DFT results

1. Cu2O (Pn-3m), +1.5% biaxial strain in the (001) plane: DFT-PBE lowest zone-centre optic mode frequency (negative when imaginary) 64.19 cm-1
2. AuZn2 (I4/mmm, no. 139): DFT-PBEsol a-axis length 3.301 Å, cell parameter along the c axis 8.244 Å, density ρ 12.12 g/cm³, mean nearest-neighbour distance 2.699 Å, minimum first-shell coordination distance d_min of Au 2.719 Å, longest center-to-vertex distance in the Au coordination polyhedron 2.728 Å
3. ScMg2TaS6 (Fm-3m): PET-OMat-S (machine-learned potential) cell volume per atom 22.9 A^3/atom
4. delafossite PtCoO2: DFT-PBEsol (remark: doubtful) DOS within ~0.2 eV of E_F 0.166 states/eV per atom, average band velocity magnitude at E_F 6.383 10⁵ m/s
5. CuFeP (P-62m, no. 189), at 2 GPa: vdW-DF net magnetization 0.64 μB/atom
6. ordered Ge0.25Si0.75 (P3m1, no. 156), -1.5% biaxial strain in the (0001) plane: DFT-PBE a-axis length 3.844 Å, cell parameter along the c axis 6.478 Å, density ρ 3.142 g/cm³, mean nearest-neighbour distance 2.369 Å, minimum first-shell coordination distance d_min of Ge 2.383 Å, longest center-to-vertex distance in the Ge coordination polyhedron 2.435 Å
7. CoPtGeSi (Pmm2): PET-OMat-S (machine-learned potential) formation enthalpy -0.30 eV per atom
8. BN (P63/mmc, no. 194), started as NiAs type: GW (G0W0 from PBEsol) computed lowest direct bandgap 5.983 eV; vs measured: BN (hexagonal layered, P63/mmc): smallest direct gap 6.36 eV (film, 300 K, photocurrent excitation spectroscopy)
9. GeSc2Te4 (Cccm, no. 66): RPBE (remark: doubtful) electron band mass 0.46 m0
10. NaInBr4 (P3m1, no. 156), -0.5% uniaxial strain along [11-20]: PBE+D3(BJ) a-axis length 4.154 Å, cell parameter along the c axis 11.10 Å, density ρ 4.596 g/cm³, mean nearest-neighbour distance 2.873 Å, minimum first-shell coordination distance d_min of Br 2.836 Å, longest center-to-vertex distance in the Br coordination polyhedron 3.317 Å
11. HfSSe (P3m1, no. 156), +4.5% shear strain between [1-100] and [0001]: PBE+D3(BJ) E(ε) − E(0) 2.153 meV atom⁻¹, shear stress component 0.691 GPa
12. PtCoNiSi6 (I4mm, no. 107): MACE-MPA-0 (machine-learned potential) bulk modulus 160 GPa
13. W: LAK DOS within ~0.2 eV of E_F 0.328 states/eV per atom, average band velocity magnitude at E_F 8.419 10⁵ m/s, G_H 156.0 GPa, Hill-averaged Young's modulus 399.5 GPa, elastic constant C11 526.3 GPa, elastic constant C12 192.2 GPa; vs measured: shear modulus 150 GPa (approximate), Young's modulus 411 GPa (fiber), C11 501 GPa (cubic, single crystal, 293 K), C12 205 GPa (single crystal, 293 K)
14. InBr (Cmcm), on the lattice of InI: MACE-MPA-0 (machine-learned potential) lowest zone-centre optic mode frequency (negative when imaginary) -36.89 cm-1
15. PtNiAl (P3m1): DFT-PBE cell volume per atom 13.8 A^3/atom
16. SrCaVO4 (I4mm, no. 107): CHGNet 0.3.0 (machine-learned potential) G_H 36.91 GPa, Hill-averaged Young's modulus 99.35 GPa, elastic constant C11 140.9 GPa, elastic constant C12 67.59 GPa, elastic constant C13 101.8 GPa, elastic constant C33 172.0 GPa
17. HfSi3O8 (Immm, no. 71): DFT-PBE cell volume per atom 9.3 A^3/atom
18. chalcopyrite MgSiN2, -1% uniaxial strain along [001]: DFT-PBEsol average Poisson strain 0.383 %
19. Ag3CuNi2Sn2 (Pm), +1% biaxial strain in the (001) plane: DFT (LDA) DOS within ~0.4 eV of E_F 0.432 states/eV per atom
20. Ga2AlN2Sb (P3m1, no. 156): DFT (LDA) DOS within ~0.2 eV of E_F 0.193 states/eV per atom
21. Ag3InS2 (Ibam, no. 72): DFT-PBEsol cell volume per atom 24.3 A^3/atom
22. Nb2CP MAX phase: DFT-PBEsol formation enthalpy -0.90 eV per atom
23. CoCu (C2/m, no. 12): EAM (force field) G_H 61.44 GPa, Hill-averaged Young's modulus 160.8 GPa, Hill-averaged Poisson ratio 0.309, longitudinal wave speed c_L in a polycrystal 5.001 km/s, polycrystalline transverse sound velocity 2.629 km/s, Debye temperature from elastic constants 388.4 K
24. MnSe (P63/mmc, no. 194), +1% uniaxial strain along [0001]: DFT-PBEsol net magnetization 0.00 μB/atom